First-principles data

GW (G0W0 from PBE) gives calcium cyanamide in R-3m a calculated smallest direct gap of 6.086 eV. DFT (PBEsol) predicts that Cd2CaP2 in P-3m1 (+1.6% axial strain in the [11-20] direction) has a calculated smallest direct gap of 0.814 eV. In the lab, unstrained Cd2CaP2 (P-3m1) shows a band gap of 1.58 eV (powder, photoluminescence). hybrid DFT (HSE06) gives WMo3O12 in Pm a calculated smallest direct gap of 3.587 eV. DFT (r2SCAN) gives Pb2HfTiO6 in I4mm a calculated smallest direct gap of 3.019 eV. HSE06@PBE predicts that GaInN2 in Cm (uniaxial ε_[001] = -4.5%, ε_⊥ = 0) has a calculated smallest direct gap of 1.705 eV. In the lab, In0.5Ga0.5N (alloy, wurtzite, P63mc) shows a band gap of 1.75 eV (film, 295 K, optical absorption). DFT (LDA) predicts that β-Ga2O3 in C2/m has a calculated smallest direct gap of 2.252 eV. In experiments on Ga2O3 (C2/m), the smallest direct gap is 4.76 eV (β, monoclinic). PBEsol0 predicts that Hf2SrBaO6 in I-42m (-1% biaxial strain parallel to (110)) has a calculated smallest direct gap of 6.043 eV. hybrid DFT (HSE06) predicts that Ti2PbBaO6 in Pmm2 (-3% biaxial strain parallel to (100)) has a calculated smallest direct gap of 3.946 eV.